DFT results

Within DFT (PBEsol), Mg2ZrVN4 (space group P2/m) is found to have an electronic DOS in a window of about ±0.2 eV centered on the Fermi energy of 0.379 states/eV per atom.
Sc4TeS2 (space group Cmcm) was studied in SevenNet-0 (machine-learned potential), where its cell volume per atom equals 20 Å^3/atom.
Within DFT (PBEsol), ordered Y2Si0.5Ge0.5Te (space group Imma) (62% unlike-species pairs, Imma ordering) is found to have a cell volume per atom of 26 Å^3/atom.
Within WC, La3PbN2 (space group I4/mmm) is found to have an electronic DOS in a window of about ±0.2 eV centered on the Fermi energy of 0.608 states/eV per atom.
Within PBEsol+D3(BJ), C6H2B2Cl2O4 (space group P-1) (remark: doubtful) is found to have a mh* (harmonic average over directions) of 2.023 m_0.
Sb2S2Se (space group Immm) was studied in PBEsol+D3(BJ), where its cell volume per atom equals 25 Å^3/atom.
Within PET-MAD-S 1.6 (machine-learned potential), CaSiBr6 (space group R-3) is found to have an isotropic shear modulus μ (Hill approximation) of 14.77 GPa, a Young's modulus (Voigt–Reuss–Hill average) of 36.98 GPa, a C11 of 42.55 GPa, a C12 of 9.98 GPa, a C13 of 17.70 GPa and a C33 of 50.41 GPa.
RbIF (space group I4/mmm) was studied in HSE06 hybrid DFT, where its E_f equals -1.8 eV/atom.
Experimentally, Na3ScF6 (P21/c) has a volume of 13.20 Å³/atom (diffraction). sodium hexafluoroscandate (space group Fm-3m) was studied in DFT-LDA, where its cell volume per atom equals 14 Å^3/atom.
Within HSE06 hybrid DFT, ordered Si0.5Ge0.4Sn0.1 (space group Imm2) (-2.4% [001] uniaxial strain) is found to have a cell volume per atom of 22 Å^3/atom.
La2Ni17 (space group R-3m) was studied in DFT (PBEsol), where its E_f equals -0.1 eV/atom.
SrBaHfVO6 (space group F-43m) (spin-unpolarized) was studied in DFT (PBEsol), where its theoretical E_gap equals 0.0 eV.
Within GFN1-xTB (tight binding), NbRh7 (space group Fm-3m) is found to have a bulk modulus B0 of 209 GPa.
ordered Cd0.2Zn0.8S0.6Se0.4 (space group I-4m2) was studied in MGGAC, where its electron effective mass equals 0.20 m_0.
Within r2SCAN meta-GGA, Cs3RbOI2 (space group Immm) ((001) plane strained biaxially by +1%) is found to have a theoretical lowest direct bandgap of 1.264 eV.
Gd2CN2O2 (space group P-3m1) (+1.5% (0001) biaxial strain, out-of-plane dimension fixed) was studied in HSE06 hybrid DFT, where its net magnetization equals 2.0 μB/atom.
NaCaIrH6 (space group P4/nmm) ((001) plane strained biaxially by +1.6%) was studied in HSE06 hybrid DFT, where its theoretical E_gap equals 4.7 eV.
HfMo2S8 (space group P-3m1) was studied in rVV10, where its E_f equals -0.6 eV/atom.
Fe4Pt5Ni (space group P4/mmm) was studied in DFT (PBEsol), where its E_f equals -0.2 eV/atom.
Within LAK, VAl2Mo2C5 (space group R3m) is found to have a theoretical E_gap of 0.0 eV.
C18H12Br4 (space group P-1) ((001) plane strained biaxially by +2.4%) was studied in HSE06+D3, where its unit-cell parameter a equals 7.508 Å, its lattice constant b equals 7.717 Å, its c-axis lattice parameter equals 8.954 Å, its theoretical density equals 1.960 g/cm3, its average nearest-neighbor distance ⟨dNN⟩ equals 1.233 Å and its minimum distance from H to its nearest neighbors equals 1.081 Å.
ordered Mg0.2Cd0.4Hg0.4Se (space group C2/m) was studied in PET-OMAD-S (machine-learned potential), where its bulk modulus B0 equals 64 GPa.
Within HSE06 hybrid DFT, TiPd3Au2 (space group Cmmm) is found to have an E_f of -0.5 eV/atom.
Within DFT (PBEsol), Mn3Pt (space group Pm-3n) (spins 120° order) is found to have a net magnetization of 0.0 μB/atom.
ScInPbCl6 (space group P312) (+1.5% [0001] uniaxial strain) was studied in MACE-MPA-0 (machine-learned potential), where its strain-induced change in total energy equals 0.222 meV atom⁻¹ and its σ_uniaxial (tensile > 0) equals 0.138 GPa.
Within TPSS, CsCdSb (space group P63mc) (remark: doubtful: the gap is so narrow that the bands may be crossed or inverted) is found to have a theoretical lowest direct bandgap of 0.036 eV.
Rh3Ni (space group R-3m) was studied in DFT (PBEsol), where its theoretical density equals 11.88 g/cm3, its average nearest-neighbor distance ⟨dNN⟩ equals 2.576 Å, its unit-cell parameter a equals 2.646 Å, its c-axis lattice parameter equals 25.41 Å and its average distance from the Rh site to its 12 nearest neighbors equals 2.639 Å.
ordered ZnS0.6Se0.4 (space group Cm) was studied in DFT-LDA, where its theoretical lowest direct bandgap equals 1.429 eV.
Fe3Pt2PdNi6 (space group Pmm2) (at 5 GPa) was studied in HSE06 hybrid DFT, where its electronic DOS in a window of about ±0.4 eV centered on the Fermi energy equals 0.244 states/eV per atom, its spin polarisation in the vicinity of the Fermi level equals -19.89 % and its maximum site-projected spin moment equals 3.623 μB.
Within mTASK, ordered Ga0.2Al0.8Sb (space group I-4m2) is found to have an electron effective mass of 0.21 m_0.
TiMoSe4 (space group Cmm2) was studied in r2SCAN+rVV10, where its theoretical density equals 5.907 g/cm3, its average nearest-neighbor distance ⟨dNN⟩ equals 2.535 Å, its unit-cell parameter a equals 3.379 Å, its lattice constant b equals 12.95 Å, its c-axis lattice parameter equals 5.904 Å and its average distance from the Ti site to its 6 nearest neighbors equals 2.561 Å.
Within TASK, Bi2O2Se (space group I4/mmm) (-0.8% uniaxial strain along [100]) is found to have a theoretical lowest direct bandgap of 2.384 eV.